crystal	space group	case	theory	remark	volume per atom [Å3/atom]	experiment
CuAsF₄	Cmmm	P = 8 GPa	SevenNet-0 (machine-learned potential)	-	12.9	-
InAlPSb	P3m1	under biaxial strain of -1% in the (112̄0) plane	PET-MAD-S 1.6 (machine-learned potential)	-	26.9	-
Au₂In	P6₃/mmc	-	r2SCAN	-	19.1	-
FeCo2Ni	P-6m2	-	EAM (force field)	-	11.1	-
CdSnO₃	C2/m	under biaxial strain of +2.4% in the (100) plane	PBEsol	-	14.2	-
ordered In₀.₃₇₅Ga₀.₆₂₅Sb	Pm	+1% [001] uniaxial strain	PET-OMAD-S (machine-learned potential)	-	30.9	-
AlN	Fm3̄m	P = 1.5 GPa	PBEsol	-	8.2	AlN (P63mc) at ambient pressure: volume 10.43 Å³/atom (diffraction)
RbLaOSe	Pmm2	-	MACE-MPA-0 (machine-learned potential)	-	33.0	-
wurtzite MgTe	-	under biaxial strain of -1% in the (0001) plane	revPBE	-	35.2	unstrained MgTe (P63mc): volume 33.00 Å³/atom (diffraction)
In2SeS	R3m	+0.75% biaxial strain in the (0001) plane	optB88-vdW	-	29.7	-
CuInAl	Amm2	+0.5% uniaxial strain along [100]	CHGNet 0.3.0 (machine-learned potential)	doubtful: it relaxed to a cell whose proportions differ from the given one's by over 8%	17.6	-
LaAlO₃	Imma	-	r2SCAN	-	10.9	LaAlO3 (Pm-3m): volume 11.08 Å³/atom (diffraction)